Rb₃NbO₈ in I-42m
functional: PBE
cell length a: 7.176 Å
length of lattice vector c: 8.268 Å
measured: a = 7.061, c = 8.063 Å (single crystal, single-crystal X-ray diffraction)

2H-aluminium phosphide
functional: TPSS
theoretical widest band gap in the vicinity of the Fermi level: 2.115 eV
theoretical highest occupied to lowest unoccupied eigenvalue gap: 2.115 eV
measured: AlP (zincblende, F-43m): band gap 2.41 eV (300 K, indirect)